First-principles data

With HSE06, we obtain for orthorhombic AlGa2N3 (space group Imm2) a calculated smallest direct gap of 3.774 eV. In experiments on AlGa2N3 (alloy, P63mc), the band gap is 4.09 eV (film, photoluminescence peak).
With SCAN+rVV10, we obtain for CsICl2 (space group P63/mmc) a calculated smallest direct gap of 2.718 eV.
Calculations on Sn3Se2Te (space group P21/m) (on the lattice of Pb3Se2Te) with GW (G0W0@r2SCAN) yield a calculated smallest direct gap of 0.543 eV.
Calculations on trigonal PtS2Se2Sn (space group P3m1) with QSGW yield a calculated smallest direct gap of 2.105 eV.
Calculations on rhombohedral Ba2IP (space group R3m) with PBEsol yield a calculated smallest direct gap of 1.298 eV.
With B1WC, we obtain for orthorhombic Ag2CdS4Si (space group Pmn2_1) ((010) in-plane biaxial strain of +1.6%, no out-of-plane cell relaxation) a calculated smallest direct gap of 2.048 eV. When unstrained Ag2CdS4Si (Pmn21) is measured, the band gap is 2.56 eV (powder, diffuse reflectance).
With MS0, we obtain for tetragonal Ag2S4TiZn (space group I-4) a calculated smallest direct gap of 1.755 eV.
With HSE06, we obtain for orthorhombic ClI4K5 (space group Immm) a calculated smallest direct gap of 4.896 eV.
With HSE06, we obtain for RuAsTe (space group P21/c) (+1.8% shear strain between [100] and [010]) a calculated smallest direct gap of 1.901 eV, an energy relative to the unstrained cell of 2.179 meV/atom and a shear stress of 1.993 GPa.
With HSE06, we obtain for zinc-blende CdSe (space group F-43m) (+3% uniaxial strain along [111], other dimensions held) a calculated smallest direct gap of 1.380 eV. When unstrained CdSe (zincblende, F-43m) is measured, the band gap is 1.7 eV (300 K).
Calculations on Al3GaS3Se3 (space group R3) with HSE06 yield a calculated smallest direct gap of 2.039 eV and a hole mass (harmonic mean over directions) of 0.841 m_e.
With sX-LDA, we obtain for monoclinic BaBrClH (space group Pm) ((001) in-plane biaxial strain of +1%, no out-of-plane cell relaxation) a calculated smallest direct gap of 5.664 eV.
With PBE0, we obtain for tetragonal In2MgN4Zr (space group I-42m) a calculated smallest direct gap of 3.710 eV.
With MS1, we obtain for MgBePb2P4 (space group I-4) a calculated smallest direct gap of 0.643 eV.
Calculations on rhombohedral H6Li2MgZn (space group R3) with r2SCAN yield a calculated smallest direct gap of 3.081 eV.
Calculations on B1 PbTe with HSE06 yield a calculated smallest direct gap of 1.181 eV. When it is measured, the smallest direct gap is 0.32 eV (rocksalt, 300 K).